Computed values

We ran PBE on a neutral indium antisite on the gallium site in GaInN<sub>3</sub>Sc (space group P3m1, no. 156) (24 atoms/cell) and found that its average displacement of first-nearest-neighbor atoms away from the defect site is 0.139 Å and its maximum change in position of a host atom is 0.147 Å.
When ordered K<sub>1.5</sub>Na<sub>0.5</sub>TeO<sub>4</sub> (space group P-3m1, no. 164) is calculated with PBEsol, the calculated band gap E<sub>g</sub> is 2.6 eV.
When rock-salt CsF (space group Fm-3m) is calculated with LDA, the calculated band gap E<sub>g</sub> is 5.4 eV. Experiment gives it a band gap of 9.9 eV.
We ran PBEsol on the (001) surface plane of rutile-type IrO<sub>2</sub> (7.9 Å thick) and found that its work function φ is 5.1 eV.
When the (001) surface plane of rocksalt HfN (9.1 Å thick) is calculated with PBEsol, the density of electronic states g(E) within roughly 0.2 eV on either side of the Fermi level is 0.473 states/eV per atom.
When hcp Rh is calculated with PBE, the density of electronic states g(E) within roughly 0.2 eV on either side of the Fermi level is 1.744 states/eV per atom.
We ran PBEsol on the (100) surface plane of Al<sub>3</sub>CoNi<sub>2</sub> (space group Cmmm, no. 65) (4.0 Å thick) and found that its mean NN distance is 2.449 Å, its z<sub>max</sub> − z<sub>min</sub> of the slab's atomic positions is 2.313 Å and its minimum nearest-neighbour distance is 2.417 Å.
When a neutral vacancy on the aluminum sublattice (site 3 of 4) in ordered Ga<sub>0.2</sub>Al<sub>0.8</sub>P (space group Cm, no. 8) (30 atoms/cell) is calculated with WC (remark: doubtful: the moment doesn't fit the electron count, so bands are partly filled on this k-mesh), the net μ<sub>spin</sub> per cell is 1.376 μB and the largest local spin magnetic moment μ<sub>spin</sub> is 0.177 μB.